r2SCAN+D3(BJ) gives Rb2Sc2F4Br3Cl (I4mm) (remark: doubtful) a mean electron mass of 1.72 m_e.

DFT (r2SCAN) predicts that K2AlGaSe4 (I-4) has a static permittivity of 9.4.

WC predicts that CdSc3N (Pm-3m) (remark: doubtful: it includes the strain energy of another functional's geometry) has an energy of formation of -1.20 eV/atom.

DFT (r2SCAN) gives Ba2HfZrSi2O10 (P-1) (remark: doubtful: the cell is unstable against strain in DFT) a bulk modulus of 82 GPa.

hybrid DFT (HSE06) gives TiZnGa2 (P4/mmm) an energy of formation of -0.41 eV/atom.

PET-OMat-S (machine-learned potential) predicts that La3TlZn2 (P-3m1) has a volume of 28.5 Å³/atom.

DFT (r2SCAN) gives Mg6S5Se (P-3m1) (remark: without LO-TO splitting) a top optical phonon of 395 cm-1.

DFT (r2SCAN) gives Mn2AgAl3 (P4/mmm) a calculated band gap of 0.00 eV.

vdW-DF3-opt2 gives NbV5 (Cmmm) a density of states within about 0.2 eV of the Fermi level of 1.675 states/eV per atom.

DFT (r2SCAN) gives CaCu (Cmcm) (remark: without LO-TO splitting) a top optical phonon of 202 cm-1.

DFT-PBEsol predicts that BeZn4S3Se2 (R3m) has a static permittivity of 9.3.

DFT (LDA) predicts that TiCu2Ga (Fm-3m) (on the lattice of TiCu2Al) has a density of states within about 0.2 eV of the Fermi level of 0.397 states/eV per atom and a mean Fermi velocity of 5.177 10⁵ m/s.

DFT (r2SCAN) predicts that Hf4C2SiSn (P-6m2) has a resistivity from phonons at 300 K (in the basal plane) of 20.36 μΩ cm, a resistivity from phonons at 300 K (along c) of 53.56 μΩ cm, an electron-phonon coupling constant λ of 0.421 and an electrons' mean free path at 300 K of 8.410 nm.

hybrid DFT (HSE06) gives YTiNO2 (I2_12_12_1) a calculated band gap of 2.49 eV.

optB88-vdW gives TaSnSSe3 (P3m1) an energy of formation of -0.47 eV/atom.

HISS predicts that RbICl (P1) (lattice parameters set to KICl values) has a calculated band gap of 3.37 eV.

PBEsol+DMFT predicts that WRh2Al3 (P4/mmm) has a calculated band gap of 0.00 eV.

optPBE-vdW gives NbPt3 (Pm-3m) an energy of formation of -0.52 eV/atom.

DFT-PBEsol gives Ca2Cu3Si (R-3m) a phonon-limited resistivity at 300 K of 18.8 μΩ cm.

rVV10 gives HfSn2SSe5 (P3m1) an energy of formation of -0.68 eV/atom.

vdW-DF3-opt1 gives Ta3Sn (Pm-3n) a volume of 18.3 Å³/atom. As measured, it has a volume of 18.36 Å³/atom (diffraction).

TASK gives Ba2LaRuO6 (R-3) (under uniaxial strain of +2% in the [0001] direction, other dimensions fixed) (remark: not the ground state) a largest spin moment on one atom of 2.185 μB. In experiments on unstrained Ba2LaRuO6 (P-1), the ordered moment is 1.96 μB (powder, for Ru, neutron diffraction).

MACE-MPA-0+D3(BJ) (machine-learned potential) predicts that bcc SF6 (Im-3m) has a volume of 14.8 Å³/atom. As measured, SF6 (C2/m) has a volume of 12.64 Å³/atom (diffraction).

PET-OMat-S (machine-learned potential) gives K3SbTe4 (I-43m) a volume of 40.5 Å³/atom.